At the r2SCAN level, CsRb2CeCl6 (space group R3) shows a K_0 of 14 GPa.
According to PBEsol, rhombohedral CdIn2SiO6 (space group R-3) has a reciprocal of the direction-averaged inverse hole effective mass of 1.593 mₑ, a modulus of rigidity (Hill average) of 70.81 GPa, a modulus of elasticity (Hill average) of 184.8 GPa, an elastic stiffness coefficient c11 of 309.9 GPa and an elastic stiffness coefficient c12 of 144.2 GPa.
At the PBEsol level, cubic PtZnIn (space group F-43m) shows an elastic Debye temperature θ_D of 157.7 K.
According to r2SCAN, trigonal silver dicyanamide (AgC2N3) has a V/N of 14.3 A^3/atom. As measured, AgC2N3 (Pnma) has a volume of 14.53 Å³/atom (diffraction).
According to DD-r2SCANH, trigonal RbNaPH (space group P3m1) has a calculated lowest direct band-gap energy E_dir of 2.731 eV.
At the r2SCAN level, hexagonal Ti2InO (space group P63/mmc) shows a ΔH_f of -1.44 eV per atom.
At the AM05 level, Al5NAs2PSb (space group Cm) (remark: doubtful: it includes the strain energy of another functional's geometry) shows an energy relative to the composition-weighted average of Al5NAs3Sb and Al5NP3Sb in their Cm forms of -1.838 meV atom⁻¹.
At the PET-OMat-S (machine-learned potential) level, trigonal Co3PtNi2 (space group P3m1) shows a V/N of 11.9 A^3/atom.
At the r2SCAN level, trigonal ordered Mg0.125Zn0.875O (space group P3m1) (-3% isotropic strain within the (0001) plane) shows an a-axis length of 6.283 Å, a lattice parameter c of 5.352 Å, a D_calc of 5.535 g cm⁻³, a mean nearest-neighbor separation of 1.949 Å, a shortest O nearest-neighbour distance of 1.937 Å and a longest O bond length in the first coordination shell of 1.960 Å.
At the PBEsol level, NaLuSe2 (space group R-3m) shows a V/N of 24.0 A^3/atom.
At the PBEsol level, monoclinic Cd2Pb2BiAs3 (space group C2) shows a K_0 of 39 GPa.
According to MS0, hexagonal Hf2ZrAl6 (space group P6/mmm) has a D(E) averaged from about 0.2 eV below to about 0.2 eV above E_F of 0.447 states/eV per atom.